DFT results

| crystal | space group | system | measured | functional | remark | result |
|---|---|---|---|---|---|---|
| Mg2CdZnSe4 | Amm2 | - | - | GGA-PBEsol | - | minimum optical phonon frequency ω_min at the Γ point (imaginary modes negative) 36.41 1/cm; mean high-frequency relative permittivity 5.997; direction-averaged lattice contribution to the thermal conductivity at room temperature 6.145 W/(m K); average κL at room temperature (isotopically pure) 6.349 W/(m K); zero-frequency electronic refractive index (directional average) 2.449 |
| MgSc2CSn | P4/mmm | - | - | DFT-LDA | - | mean density of states in a window of roughly ±0.4 eV centred on EF 0.214 states/eV per atom |
| TaNbRu4Cu2 | I4/mmm | - | - | SevenNet-0 (machine-learned potential) | - | Voigt–Reuss–Hill shear modulus 25.35 GPa; Young's modulus (Voigt–Reuss–Hill average) 73.41 GPa; elastic stiffness c11 303.4 GPa; elastic stiffness c12 178.3 GPa; elastic stiffness c13 225.4 GPa; elastic stiffness c33 244.4 GPa |
| CaPt3Ga4 | P4/mmm | - | - | N12 | - | mean density of states in a window of roughly ±0.2 eV centred on EF 0.441 states/eV per atom |
| barium titanate | Amm2 | shear strain of +2.25% between the [100] and [001] directions | - | rigid-ion Morse (force field) | doubtful | E(ε) − E(0) 2.644 meV/atom; shear stress σs 2.937 GPa |
| NbW | P4/nmm | - | - | GGA-PBEsol | - | average volume per atom 16.5 Å³ per atom |
| alumina | R3m | (10-10) biaxial strain, ε = +2.4% | unstrained Al2O3 (R-3c): volume = 8.48 Å³/atom (diffraction) | GGA-PBEsol | - | average volume per atom 9.4 Å³ per atom |
| Ba2H3Br | P-3m1 | shear strain of +3% between the [11-20] and [1-100] directions | - | GGA-PBEsol | - | static relative permittivity 10.9 |